compound	symmetry	method	calculated E_gap [eV]	experiment
BaCu2GaSe4 (barium copper gallium selenide)	I-42m, No. 121	hybrid DFT (HSE06)	0.00	-
C14H22N8O12	P-1, No. 2	hybrid DFT (HSE06)	4.20	-
Li6Rh2O7 (lithium rhodium oxide)	P-1, No. 2	hybrid DFT (HSE06)	1.30	-
NaLiGd2F8	Cmcm	DFT (r2SCAN)	6.59	-
KLiCrO4	Pna21	hybrid DFT (HSE06)	4.29	-
Ni2Se3 (nickel selenide)	P-31c, No. 163	hybrid DFT (HSE06)	0.00	-
Cs3AgF5 (cesium silver fluoride)	P4/mbm, No. 127	hybrid DFT (HSE06)	2.97	-
C15H12N4O4	P-1, No. 2	hybrid DFT (HSE06)	3.44	-
Li3CaCrN3 (lithium calcium chromium nitride)	R-3, No. 148	DFT (r2SCAN)	0.72	-
Ba4Cr2TaS9 (barium chromium tantalum sulfide)	P321, No. 150	hybrid DFT (HSE06)	1.18	-
N2OZr2	Cm, No. 8	hybrid DFT (HSE06)	2.68	-
washing soda (Na2CO3·10H2O)	-	hybrid DFT (HSE06)	6.35	-
Br5HfIRb2	I4mm, No. 107	hybrid DFT (HSE06)	3.70	-
La3TiO6 (lanthanum titanium oxide)	Cmc21, No. 36	hybrid DFT (HSE06)	1.76	-
CuPdBr4 (copper palladium bromide)	C2/m, No. 12	r²SCAN+U+rVV10	0.57	-
BrCs4O12	Im-3, No. 204	hybrid DFT (HSE06)	1.31	-
ScNiSb (scandium nickel antimonide)	P63/mmc, No. 194	hybrid DFT (HSE06)	0.00	ScNiSb (F-43m): band gap 0.38 eV (Arrhenius fit of resistivity)
Cs2PS4	P21/m	r²SCAN+rVV10	0.00	-
C4H12BKO12Sr	P1, No. 1	hybrid DFT (HSE06)	6.18	-
Sr6Mn2RuO12	C2/m	r²SCAN+U	0.00	-
Y3AlN2 (yttrium aluminum nitride)	P63/mmc, No. 194	hybrid DFT (HSE06)	0.00	-
IO8P2Pu	C2/m, No. 12	hybrid DFT (HSE06)	1.56	-
C13H14BrNO3S	P-1, No. 2	hybrid DFT (HSE06)	4.97	-
CoPaI6 (cobalt protactinium iodide)	P-31m, No. 162	hybrid DFT (HSE06)	1.56	-